DFT results

DFT-PBEsol run on tetragonal Ga4Te (I4/m), (101) facet finished: surface formation energy = 0.22 J/m2
r2SCANh, of the electrons alone, at long wavelengths run on tetragonal ordered BaHf0.125Ti0.875O3 (I4mm) finished: optical birefringence = 0.094, refraction index = 2.241
r2SCAN0 run on YCuW2O8 (P2/c) finished: calculated smallest valence-to-conduction band separation at the same k-point = 3.45 eV, bandgap calculated with spin–orbit coupling (SOC) = 3.25 eV, volumetric mass density = 7.38 g/cm3, energy relative to the most stable decomposition products = 20 meV atom⁻¹
DFT-r2SCAN run on triclinic K3BiO4 (P-1) finished: G = 18 GPa, elastic modulus = 47 GPa
r2SCAN+rVV10 run on monoclinic Sn(SeO4)2 (C2/c) finished: formation energy = -0.85 eV atom⁻¹
DFT-r2SCAN run on tetragonal Nb2Ru5SiB2 (P4/mbm) finished: volumetric mass density = 9.85 g/cm3, energy relative to the most stable decomposition products = -128 meV atom⁻¹, cohesive energy of the solid = 6.79 eV atom⁻¹, total DOS at the Fermi energy = 0.33 per eV per atom
r2SCAN, without spin-orbit coupling, averaged at 300 K, over all directions run on cubic SrSc2Se4 (Fd-3m) finished: average hole effective mass = 2.55 m_e
optB86b-vdW run on tetragonal TmBi2O4Cl (P4/mmm) finished: atomic volume = 16.4 Å3/atom; vs measured: volume = 16.29 Å³/atom (diffraction)